DFT results

Formula, Symmetry, System, experimental value, Method, Remark, Highest zone-center phonon [cm⁻¹]
tetragonal BrCuMgP, P4/mmm, -, -, DFT (LDA), without LO-TO splitting, 318
tetragonal NbO₄Y, P-4m2, -, "NbO4Y (M fergusonite (monoclinic), C2/c): highest zone-centre phonon 832 cm⁻¹ (Raman-active modes only, Raman spectroscopy)", DFT-PBEsol, without LO-TO splitting, 649
Ti2HfVSi8, C222, -, -, PET-MAD-S 1.6 (machine-learned potential), without LO-TO splitting, 422
cubic CoCu, Pm-3m, -, -, DFT-PBEsol, without LO-TO splitting, 281
hexagonal diamond Si, P63/mmc, -, "highest zone-centre phonon 516 cm⁻¹ (4-layer polytype, powder, Raman at room temperature)", DFT-PBEsol, without LO-TO splitting, 504
orthorhombic BiGaNi₂, Pmn2₁, -, -, MACE-MPA-0 (machine-learned potential), without LO-TO splitting, 217
orthorhombic AgMgP, Pnma, -, -, CHGNet 0.3.0+D3(BJ) (machine-learned potential), without LO-TO splitting, 314
orthorhombic Hf₃N₄Nb, Cmmm, -, -, DFT-PBEsol, without LO-TO splitting, 553
rhombohedral CSiTaV, R3m, -, -, MACE-MPA-0 (machine-learned potential), without LO-TO splitting, 527
trigonal AlAs₆Ga₂In₃, P3m1, -, -, PET-OMat-S (machine-learned potential), without LO-TO splitting, 339
monoclinic Cu₂InO₄Sc, P2/m, -, -, DFT-PBEsol, without LO-TO splitting, 671
hexagonal Cu₂MgO₄Zr, P-6m2, -, -, rigid-ion Morse (force field), without LO-TO splitting, 876
trigonal MoSe₃TeW, P3m1, uniaxial strain ε = -2.25% along [1-100], -, PET-OMat-S+D3(BJ) (machine-learned potential), without LO-TO splitting, 344
zinc blende HgSe, -, under biaxial strain of -1.2% in the (111) plane, "unstrained HgSe (F-43m): highest zone-centre phonon 133 cm⁻¹ (90 K, Raman scattering)", PET-MAD-S 1.6 (machine-learned potential), without LO-TO splitting, 115
nitratine (NNaO₃), R-3c, "under biaxial strain of +1.5% in the (0001) plane, other dimensions fixed", "NNaO3 (R-3c): highest zone-centre phonon 1384 cm⁻¹ (powder, film, micro-Raman)", DFT-PBEsol, without LO-TO splitting, 1405
tetragonal NaPSn, P4/nmm, -, -, MACE-MPA-0 (machine-learned potential), without LO-TO splitting, 250